| Crystal | Symmetry | expt. | Method | Computed bandgap [eV] |
|---|---|---|---|---|
| ordered CuIn0.5Ga0.5Te2 | I-42m | CuIn0.5Ga0.5Te2 (alloy, I-42d): band gap = 1.27 eV (film, optical absorption) | HSE06 | 0.80 |